Sc2GaAlO6 (Cm, #8), N replacing O (N_O) (next to 1 Al, 1 Ga and 2 Sc), 1 in 24
functional: HSE03
calculated gap between filled and empty levels: 2.062 eV
net spin moment of the cell: 1 μB
largest spin moment on one atom: 0.562 μB

ScGaN2 (R-3m, #166), S replacing N (S_N), 1 in 14
functional: RPBE
remark: doubtful: it includes the strain energy of another functional's geometry
substitution energy: 1.77 eV

nickel monoaluminide (NiAl), (110) thin film, about 14 Å thick, with Fe for the outermost Al
functional: LDA
density of states within about 0.2 eV of the Fermi level: 0.703 states/eV per atom
spin polarisation near the Fermi level: -40.10 %
largest spin moment on one atom: 2.928 μB

Nb3CN2 (P-6m2, #187), neutral missing Nb atom (v_Nb) (next to 3 C and 3 N), 24-atom cell, from the pure elements
functional: r²SCAN
formation energy: 4.22 eV

Li2Mg2AsP (P-4m2, #115)
functional: PBEsol
highest zone-centre vibration of the computed cell: 426.7 cm⁻¹
energy of mixing from LiMgP and LiMgAs in the F-43m structure: 3.345 meV/atom

HfGeTe4 (Cmc21)
functional: PET-OMat-S (machine-learned potential)
volume: 31.0 Å³ per atom
observed: volume = 29.03 Å³/atom (290 K, diffraction)

calcium carbide-II(010), 4.1 Å film
functional: PBEsol
ionization energy: 5.86 eV

Sb2Se2Te (R3m, #160), neutral native Sb interstitial (Sb_i), under +2% of biaxial strain in the (0001) plane, 35-atom cell, from the pure elements
functional: PET-OMat-S+D3(BJ) (machine-learned potential)
formation energy: 1.95 eV

hafnium titanate (HfTiO4) (P2_1/c, #14), (001) face, 10.4 Å film
functional: PBE
mean distance to the nearest neighbour: 1.907 Å
distance between the film's outermost nuclei: 9.384 Å
shortest distance between two atoms: 1.813 Å

TaCu(11-20) (R-3m, #166), 9.7 Å film
functional: PET-MAD-S 1.6 (machine-learned potential)
surface energy: 1.98 J/m²

Zr4Nb2C3N3 (P-3m1, #164), P replacing C (P_C) (next to 6 Zr), 11.1% P
functional: LDA (VWN)
density of states within about 0.4 eV of the Fermi level: 0.303 states/eV per atom

HfTiNb2N4 (Pmm2, #25), neutral missing N atom (v_N) (next to 2 Hf, 2 Nb and 2 Ti), 32-atom cell, from the pure elements
functional: PBE
remark: doubtful: it includes the strain energy of another functional's geometry
formation energy: 2.90 eV